Calculated properties

Calculations on indium scandium oxide (InScO3) (space group P63/mmc, #194) with PET-MAD-S 1.6 (machine-learned potential) yield a V/N of 12.8 A^3/atom.
Calculations on Li2AsBiO6 (space group R3, #146) with PET-OMAD-S+D3(BJ) (machine-learned potential) yield a V/N of 10.6 A^3/atom.
With GGA-PBE, we obtain for the Li-Ag-Al compound Li2AgAl (space group F-43m, #216) a V/N of 15.7 A^3/atom. Experiment gives it a volume of 16.00 Å³/atom (diffraction).
With rev-vdW-DF2, we obtain for Sn3VS7Se (space group P3m1, #156) (+1% biaxial strain parallel to (0001)) a V/N of 22.4 A^3/atom.
With r²SCAN, we obtain for ordered InP0.5Sb0.5 (space group P-4m2, #115) (under 3 GPa) a V/N of 28.8 A^3/atom.
Calculations on the V-Ni compound V2Ni (space group Fm-3m, #225) (under 3 GPa) with PET-OMat-S (machine-learned potential) yield a V/N of 14.2 A^3/atom.
With MACE-MPA-0 (machine-learned potential), we obtain for AuInGa4Se8 (space group F-43m) a V/N of 23.9 A^3/atom.
With r2SCAN+D3(BJ), we obtain for tungsten titanium molybdenum selenide (W2TiMoSe8) (space group Pmm2, #25) (under 0.5 GPa) a V/N of 20.6 A^3/atom.